DFT results

Within DFT (LDA), NaBaP (F-43m) is found to have a lowest optical phonon at the zone centre (negative if imaginary) of 145.5 cm⁻¹.

Within DFT-PBEsol, YTi2N3 (I4/mmm) (-1% (001) biaxial strain) is found to have an energy relative to the unstrained cell of 3.889 meV/atom and a mean in-plane stress, positive in tension of -5.594 GPa.

NiAgPd2In2 (P3m1) (+2% (11-20) biaxial strain) was studied in hybrid DFT (HSE06), where its density of states within about 0.2 eV of the Fermi level equals 0.336 states/eV per atom, its energy relative to the unstrained cell equals 6.014 meV/atom and its mean in-plane stress, positive in tension equals 3.130 GPa.

Within PET-OMAD-S+D3(BJ) (machine-learned potential), PbHg2MgTe4 (R3m) is found to have a formation energy of -0.19 eV/atom.

Within hybrid DFT (HSE06), In4Ga3AlAs8 (P-4m2) (under uniaxial strain of +1.5% in the [110] direction) is found to have a calculated smallest direct gap of 0.809 eV, an energy relative to the unstrained cell of 1.084 meV/atom and a uniaxial stress, positive in tension of 0.989 GPa.

NiAs-type AuSn (-1% (0001) biaxial strain) was studied in LAK, where its density of states within about 0.2 eV of the Fermi level equals 0.338 states/eV per atom, its mean Fermi velocity equals 11.81 10⁵ m/s, its energy relative to the unstrained cell equals 1.342 meV/atom and its mean in-plane stress, positive in tension equals -0.879 GPa.

In3GaN4 (R-3m) was studied in DFT-PBEsol, where its volume equals 11.8 Å³/atom.

Zn2Si2PSb2As (P1) was studied in DFT (r2SCAN), where its calculated band gap equals 0.72 eV.

Within rev-vdW-DF2, InB3N2Sb2 (Pmm2) is found to have a formation energy of 0.88 eV/atom.

alpha-titanium (+0.5% (11-20) biaxial strain) was studied in PBEsol+DMFT, where its largest lasting moment of a d shell in the paramagnet equals 0.158 μB, its largest instantaneous moment of a d shell equals 1.680 μB and its mass enhancement of the quasiparticles equals 1.218.

Pd3Au2Al (Cmmm) was studied in rMS-RPBEl (remark: doubtful: it includes the strain energy of another functional's geometry), where its formation energy equals -0.49 eV/atom.

Within BLYP, Mn3Pt (Pm-3n) (up-up-down spin configuration) (remark: doubtful: it includes the strain energy of another functional's geometry) is found to have an energy relative to the parallel start of -172.2 meV per Mn atom.

Within hybrid DFT (HSE06), barium orthovanadate (Ba3V2O8) (R-3m) (+2% biaxial strain in (0001), no Poisson relaxation) is found to have a mean distance to the nearest neighbour of 1.926 Å, a shortest distance from V to its first shell of neighbours of 1.686 Å and a longest distance from V to its first shell of neighbours of 1.716 Å.

diiron boride (Fe2B) (I4/mcm) (spin spiral, turn angle 120°) was studied in DFT (r2SCAN), where its density of states within about 0.4 eV of the Fermi level equals 0.691 states/eV per atom and its largest spin moment on one atom equals 2.243 μB. Experiment gives Fe2B (tetragonal CuAl2-type, I4/mcm) an ordered moment of 1.9 μB (for Fe).

Within hybrid DFT (HSE06), rutile tin dioxide (-2.25% (100) biaxial strain) is found to have a calculated smallest direct gap of 3.199 eV, a hole mass (harmonic mean over directions) of 1.479 m_e, an energy relative to the unstrained cell of 11.92 meV/atom and a mean in-plane stress, positive in tension of -6.866 GPa. Measurements on unstrained SnO2 (rutile, P42/mnm) find a band gap of 3.8 eV (powder, UV-vis-NIR diffuse reflectance).

Within DFT (r2SCAN), Bi3SbS3 (P2_1/m) (+1% (100) biaxial strain) is found to have a volume of 31.9 Å³/atom.